Crystal	Space group	System	Functional	Result	expt.
half-Heusler LiMgP	F-43m	-	HSE	calculated least direct gap 3.29 eV	-
NaBaAlH6	F-43m	-	HSE	calculated least direct gap 3.93 eV	-
Ba3SiO5	I4/mcm	-	HSE	calculated least direct gap 5.07 eV; density 5.76 g/cm³; energy above competing phases -1 meV/atom	-
RuAl2	Fddd	-	HSE	calculated least direct gap 1.71 eV	-
Li2GeTeO6	R3	non-spin-polarized	r²SCAN	calculated least direct gap 2.80 eV	Li2GeTeO6 (R3): band gap 4.65 eV (powder, diffuse reflectance)
CaLa2SnO6	R-3	-	HSE	calculated least direct gap 6.16 eV; density 6.10 g/cm³; energy above competing phases 33 meV/atom	-
CaFe2O4-type BaGd2O4	-	-	HSE	calculated least direct gap 4.68 eV	-
Cs2SiP2	Ibam	-	HSE	calculated least direct gap 2.42 eV	-